Calculated properties

compound, symmetry, case, method, remark, result, experiment
orthorhombic CoIr3(100), Imm2, 6.7-Å-thick slab, MACE-MPA-0 (machine-learned potential), -, surface energy 2.73 J/m², -
TaIr, Pmma, "Co substituting for Ir (site 2 of 2), 1 in 12", hybrid DFT (HSE06), -, substitution energy 1.96 eV, -
tetragonal AlCu2Pt, P4/mmm, "neutral platinum antisite on the copper site, 32 atoms per supercell", DFT (PBEsol), -, density of states within about 0.4 eV of the Fermi level 0.344 states/eV per atom, -
La8As3P3N, R-3m, "S substituting for P, 1 in 6", DFT-LDA, -, density of states within about 0.4 eV of the Fermi level 0.553 states/eV per atom, -
trigonal PdIrRu(11-20), P3m1, 8.1-Å-thick slab, rev-vdW-DF2, -, density of states within about 0.2 eV of the Fermi level 1.349 states/eV per atom, -
Mg2RhAl3, P63/mmc, -, r2SCAN+SOC, -, volume 16.7 Å³ per atom, -
orthorhombic Rh3Mn2Si(010), Cmmm, 18.9-Å-thick slab, DFT (r2SCAN), -, net moment 1.52 μB per atom, -
anti-Th3P4-type Y4Sb3, -, "bismuth incorporated on the antimony sublattice, 1/12 substitution", OFR2, doubtful: it includes the strain energy of another functional's geometry, substitution energy 0.61 eV, -
Bi3SbW2O12, Cm, -, DFT (PBEsol), doubtful, hole mass (harmonic mean over directions) 3.328 m_e, -
ZnSnO3, R32, "neutral Zn interstitial, 40-atom cell", hybrid DFT (HSE06), -, calculated widest gap near the Fermi level 2.461 eV; calculated gap between filled and empty levels 0.000 eV, "undoped ZnSnO3 (R-3): optical gap 3.7 eV (at an unstated temperature, by optical absorption)"
rhombohedral La8AsTe4S3, R-3m, -, DFT (r2SCAN), -, density of states within about 0.4 eV of the Fermi level 0.459 states/eV per atom, -
MgZn2O3, P-3m1, "(10-10) surface, 5.2 Å film", hybrid DFT (HSE06), -, calculated band gap 1.39 eV, "MgZn2O3 (alloy, P63mc): band gap 3.99 eV (film, optical transmission)"
orthorhombic In3N2P(100), Imm2, 7.4-Å-thick slab, DFT (r2SCAN), -, surface energy 0.97 J/m², -
rhombohedral ordered Cd0.8Hg0.2Se, R3m, -, DFT (PBEsol), -, lowest optical phonon at the zone centre (negative if imaginary) 19.96 cm⁻¹, -
layered hexagonal MoMgN2, -, "silver incorporated on the molybdenum sublattice, 1/8 substitution", r2SCAN+rVV10, -, net spin moment of the cell 2.947 μB; largest spin moment on one atom 0.388 μB, -
trigonal ZnCd5Se5Te, P3, "neutral tellurium antisite on the cadmium site (site 2 of 3), supercell size: 36 atoms, reference: pure elements", DFT (PBEsol), -, defect formation energy 2.71 eV, -